| crystal | symmetry | system | functional | remark | result | experiment |
|---|---|---|---|---|---|---|
| Ag2In2SSe3 | C2 | - | HSE06 | - | bulk modulus B 49 GPa | - |
| AgCuZn2 | R-3m | (11-20) surface plane, 5.5 Å slab | PBEsol | - | ⟨dNN⟩ 2.499 angstrom; film thickness measured between the outermost atomic centers 4.291 angstrom; min. internuclear distance 2.420 angstrom | - |
| SrS | P63/mmc | - | PBEsol | doubtful: two programs disagree under PBEsol | calculated band gap 1.9 eV | SrS (Fm-3m): band gap 4.1 eV |
| KLiS | P4/nmm | (100) surface, 17.1 Å film | HSE06 | - | electron affinity χ 1.3 eV | - |
| MoNiRu | P21/m | (010) surface plane, 10.6 Å slab | HSE06 | - | calculated band gap 0.0 eV | - |
| Ca3GaIn2Zn9 | Fmm2 | - | PBEsol | - | density of states within about 0.4 eV of the Fermi energy 0.413 states/eV per atom | - |
| C2Ge2Si3Sn | P3m1 | (11-20) surface plane, 7.2 Å slab | r2SCAN | - | VBM depth below vacuum 5.0 eV | - |
| CrTi2 | I4/mmm | - | PET-OMat-S (machine-learned potential) | - | bulk modulus B 117 GPa | - |
| α-ThSi2-type CaSi2 | - | barium-for-calcium substitution (Ba_Ca), sublattice concentration 1/10 | HSE06 | doubtful: it includes the strain energy of another functional's geometry | substitutional energy 0.3 eV | - |
| TiCoGe2 | P4/nmm | neutral Ge vacancy (4-fold site), 32-atom cell | PBEsol | - | density of states within about 0.4 eV of the Fermi energy 0.663 states/eV per atom | - |
| Pt2Pd5 | C2/m | - | EAM (force field) | - | frequency of the lowest Γ-point optical mode (negative values denote imaginary frequencies) 90.05 1/cm | - |
| Al2Ir4MgZn | I4/mmm | - | r2SCAN | - | bulk modulus B 222 GPa | - |